First-principles data

Formula  Symmetry  System  Method  Remark  Result  measured
Li4Ba3CaAs4  P6_3/mmc  -  DFT-r2SCAN  -  density 4.18 g/cm³; energy above competing phases 34 meV/atom; cohesive energy 3.33 eV/atom  -
SrAg  Cmcm  no spin  DFT-r2SCAN  -  calculated band gap 0.00 eV  -
LuZn3N3  P6_3/mmc  -  a calculation of effective masses (r2SCAN on HSE06's structure, without spin-orbit coupling)  -  mean hole mass 0.83 mₑ; density-of-states mass of the electrons 0.14 mₑ; electron mass in the lightest direction 0.13 mₑ; electron mass in the heaviest direction 0.17 mₑ; electrons' distance to the next band at their edge 1.44 eV; density-of-states mass of the holes 1.53 mₑ  -
PdSeO3  C2/m  -  r2SCAN+rVV10  -  mean width of the phonons, as a share of their frequency, in r2SCAN with dispersion forces at 300 K 2.0 %; ratio of the lattice thermal conductivity in r2SCAN with dispersion forces at 300 K in the best direction to that in the worst 4.5; free path beyond which half of the heat is carried at 300 K by the Boltzmann equation in r2SCAN 17.7 nm; mean lattice thermal conductivity with one isotope of each element at 300 K by the Boltzmann equation in r2SCAN 4.34 W/(m K); share of the heat-carrying phonons' scattering that is by four-phonon collisions at 300 K by the Boltzmann equation in r2SCAN 18 %; lattice thermal conductivity in r2SCAN with dispersion forces at 300 K in the best direction 7.8 W/(m K)  -
MgSc2Se4  Cmmm  -  HSE06+D3  -  calculated band gap 0.45 eV  MgSc2Se4 (Fd-3m): optical gap = 2.3 eV (a weak edge, below a stronger one near 2.8 eV, at 295 K, from a Tauc plot of absorption, on a powder)
Pb2Bi2HgTe5  R-3m  -  r2SCAN+rVV10  -  density 8.26 g/cm³; energy above competing phases 25 meV/atom; cohesive energy 2.76 eV/atom; states at Fermi level 0.00 per eV per atom  -
LiBe2F5  Ccc2  -  r2SCAN+rVV10  without LO-TO splitting  top optical phonon 938 cm-1  -
MgMnGe  P4/nmm  -  DFT-r2SCAN  -  energy of formation -0.30 eV/atom  -
Ba3AsO  R-3c  -  a learned potential, which relaxed it where DFT didn't  -  volume, as a learned potential alone relaxes it 29.03 Å³ per atom; formation energy, as a learned potential alone relaxes it -1.692 eV per atom; energy above rivals, as a learned potential alone relaxes it 120 meV per atom  -
MgCl2  P4_2/mnm  -  DFT-r2SCAN  -  volume 21.9 Å³/atom  MgCl2 (P-3m1): volume = 22.68 Å³/atom (diffraction)
NASICON-type AgZr2(PO4)3  -  -  r2SCAN+rVV10  -  volume 14.3 Å³/atom  -
Li5Pt2  P4/mbm  -  r2SCAN+rVV10  -  spin polarisation of the current, negative for the minority spin 0.0 %; root-mean-square Fermi velocity 8.00 10⁵ m/s; lowest plasma frequency of any direction 3.30 eV; resistivity times mean free path 14.3 10⁻¹⁶ Ω m²; resistivity times mean free path, along the best axis 6.8 10⁻¹⁶ Ω m²; resistivity times mean free path, along the worst axis 31.6 10⁻¹⁶ Ω m²  -
defect chalcopyrite CdIn2Se4  I-4  -  r2SCAN+rVV10  -  volume 28.6 Å³/atom  -
In2Ge2O7  Fd-3m  -  DD-r2SCANH with spin-orbit coupling  -  calculated band gap 4.08 eV  In2Ge2O7 (C2/m): band gap = 4.43 eV
LiMgN  Pnma  -  DFT-r2SCAN  -  hole mass in the heaviest direction 4.85 mₑ; holes' distance to the next band at their edge 0.08 eV; electrons' least distance to the next band, among the states near their edge 0.00 eV; holes' least distance to the next band, among the states near their edge 0.00 eV; distance from the electrons' edge to the other spin's 0.00 eV; distance from the holes' edge to the other spin's 0.00 eV  -
La3Sn  Pm-3m  -  r2SCAN+rVV10  -  volume 31.4 Å³/atom  volume = 33.65 Å³/atom (diffraction)